Q: What does PBEsol give for Nb₂CN [P4/mmm, no. 123]?
A: The density is 8.174 g/cm^3, the mean nearest-neighbour (NN) spacing is 2.205 Å, the mean C–neighbor distance (6 nearest neighbors) is 2.208 Å and the mean N–neighbor distance (6 nearest neighbors) is 2.208 Å.

Task: estimate the PBEsol result for Al₃InGa₂P₃As₃ [Cm, no. 8].
Answer: mean Ga–neighbor distance (4 nearest neighbors) 2.398 Å and mean In–neighbor distance (4 nearest neighbors) 2.561 Å

Task: estimate the SevenNet-0 (machine-learned potential) result for YSc₂N₃ [P3̄m1, no. 164].
Answer: polycrystalline shear modulus in the Voigt-Reuss-Hill approximation 102.7 GPa, Young's modulus (Voigt–Reuss–Hill average) 261.2 GPa, elastic stiffness coefficient c11 326.2 GPa, elastic stiffness coefficient c12 127.3 GPa, elastic stiffness coefficient c13 119.5 GPa and elastic stiffness coefficient c33 328.4 GPa

Q: What does PBE give for substitutional nitrogen on the oxygen site (1-fold site) in tetragonal perovskite PbTiO₃ (under +0.5% of biaxial strain in the (001) plane, 16.7% N)?
A: The unit-cell parameter a is 3.861 Å, the lattice constant c is 4.611 Å, the average distance from the dopant atom to the nearest neighboring atom is 1.862 Å and the atomic volume change ΔΩ/Ω_0 is -2.367 %.

Task: estimate the PBE result for the (11-20) surface of Mg3SSeTe [P3m1] (8.6 Å film).
Answer: ionization energy 5.7 eV

Task: estimate the HSE06@PBE result for SnSi₂S₆ [C2, no. 5].
Answer: theoretical electronic band gap 2.5 eV

As measured, Rb3Mn2Cl7 (I4/mmm) has an ordered moment of 4.3 μB (Sr3Ti2O7 type, for Mn, along c, precipitated from solution, neutron diffraction).
Q: What does PBEsol+U give for Rb₃Mn₂Cl₇ [I4/mmm, no. 139]?
A: The largest on-site spin moment is 4.634 μB.

Q: What does PBEsol give for P substituting for O (site 2 of 3) in CO2 [Ima2] (4.17% P)?
A: The total spin moment per cell is 1 μB and the largest on-site spin moment is 0.408 μB.

Task: estimate the PET-OMat-S (machine-learned potential) result for a neutral tungsten-site vacancy in δ-WN (36-atom cell, W-rich).
Answer: ΔE_f -2.2 eV

Task: estimate the PBEsol result for TaNb₂N₃ [Cm, no. 8].
Answer: mean atomic volume 11 Å^3/atom

Q: What does PBE give for ordered RuP₀.₅As₀.₅(010) surface [Pmc2₁, no. 26] (6.5 Å film)?
A: The E_vac − E_F is 4.2 eV.

Task: estimate the r²SCAN result for C₂Si(112̄0) surface [P3m1, no. 156] (4.4 Å film).
Answer: mean nearest-neighbour (NN) spacing 1.636 Å, height difference between the highest and lowest nuclei in the film 3.260 Å and shortest nearest-neighbor distance 1.403 Å

Q: What does r2SCAN+rVV10 give for an ultrathin sheet of GeBi₂S₂Te₂ [R3m, no. 160] (2 layers) (remark: doubtful: the gap is so narrow that the bands may be crossed or inverted)?
A: The theoretical minimum direct band gap is 0.137 eV.

Q: What does PBE give for Cu₂FeSnS₄ [Fmm2, no. 42]?
A: The largest on-site spin moment is 3.191 μB.

Q: What does PBEsol give for a neutral molybdenum-site vacancy (site 1 of 5) in ordered W₀.₁₂₅Mo₀.₈₇₅N [Pmm2, no. 25] (32-atom cell, from the pure elements)?
A: The ΔE_f is 1.4 eV.

Task: estimate the rev-vdW-DF2 result for ZnSnAsSb(112̄0) surface [R3m, no. 160] (4.3 Å film).
Answer: ionization energy 5.0 eV

Q: What does PBE give for Se substituting for S in CsRbSCl6 [F-43m] (1 in 4) (remark: doubtful: it includes the strain energy of another functional's geometry)?
A: The energy of substitution is -1.2 eV.

Task: estimate the PBEsol result for cubic ZrN(001) surface (6.9 Å film).
Answer: mean density of states in a window of roughly ±0.2 eV centred on E_F 0.304 states/eV per atom

Task: estimate the PBEsol result for ScIn₂Cu₃O₆(010) surface [C2/m, no. 12] (14.8 Å film).
Answer: specific surface energy 1.0 J/m2

Experimentally, LiI (Fm-3m) has an ionisation energy of 7.3 eV (photoemission threshold).
Task: estimate the r²SCAN result for LiI(110) surface [Fm3̄m, no. 225] (10.6 Å film).
Answer: ionization energy 6.0 eV

Task: estimate the PBE+D3 result for a neutral F vacancy (4-fold site) in MgCdF4 [Cmmm] (under +1.5% of biaxial strain in the (010) plane ({110} on the underlying tetragonal axes), 24-atom cell, from the pure elements) (remark: doubtful: it includes the strain energy of another functional's geometry).
Answer: ΔE_f 5.3 eV

Measurements on GaTe (P63/mmc) find a smallest direct gap of 1.45 eV (film, optical transmission).
Q: What does PBE+D3 give for an ultrathin sheet of hexagonal GaTe (4 layers)?
A: The theoretical minimum direct band gap is 0.919 eV.

Task: estimate the PBE result for the (010) surface of Au2O3 [Fdd2] (13.0 Å film).
Answer: specific surface energy 1.1 J/m2

Q: What does r²SCAN give for MnCo₃(110) surface [Pmmm, no. 47] (4.0 Å film) (remark: doubtful: the cells may differ in a second way, such as a distortion that only some of them made, so their differences needn't come from the stated change)?
A: The total magnetic moment per atom is 2.4 μB/atom.

Q: What does WC give for substitutional bismuth on the tin site in cubic Nb₃Sn (1 in 8) (remark: doubtful)?
A: The mean density of states in a window of roughly ±0.4 eV centred on E_F is 1.001 states/eV per atom.

Task: estimate the PBEsol result for Ni₃Al₄(001) surface [C2/m, no. 12] (4.5 Å film).
Answer: mean density of states in a window of roughly ±0.2 eV centred on E_F 0.603 states/eV per atom

Q: What does vdW-DF give for LaAu(010) surface [Cmcm, no. 63] (11.4 Å film)?
A: The mean density of states in a window of roughly ±0.2 eV centred on E_F is 1.120 states/eV per atom.

Task: estimate the RPBE+D3 result for Zn₃P₂S₈ [P4̄n2, no. 118] (remark: doubtful: it includes the strain energy of another functional's geometry).
Answer: heat of formation -0.5 eV per atom

Q: What does PBE+D3(BJ) give for Bi substituting for Mo in WMoSe4 [C2/m] (1 in 4)?
A: The energy of substitution is 5.2 eV.

Task: estimate the r²SCAN result for ordered Cd₀.₂Hg₀.₈S(100) surface [Imm2, no. 44] (4.2 Å film).
Answer: theoretical electronic band gap 1.6 eV

Q: What does PBEsol give for the (110) surface of galena (PbS) [Fm-3m] (4.2 Å film)?
A: The specific surface energy is 0.3 J/m2.

Measurements on SrTiO3 (Pm-3m) find a shear modulus of 116.78 GPa (perovskite, 298 K, Hill average of single-crystal elastic constants, ultrasonic pulse), a Young's modulus of 267 GPa, a C11 of 315.6 GPa (single crystal, 300 K), a C12 of 104 GPa (cubic perovskite, resonant ultrasound spectroscopy), a C44 of 123.6 GPa (single crystal, 293 K, ultrasonic) and a Poisson's ratio of 0.23.
Q: What does PBEsol give for cubic SrTiO₃?
A: The polycrystalline shear modulus in the Voigt-Reuss-Hill approximation is 116.8 GPa, the Young's modulus (Voigt–Reuss–Hill average) is 289.7 GPa, the elastic stiffness coefficient c11 is 350.5 GPa, the elastic stiffness coefficient c12 is 104.2 GPa, the elastic stiffness coefficient c44 is 112.7 GPa and the Hill-averaged Poisson ratio is 0.241.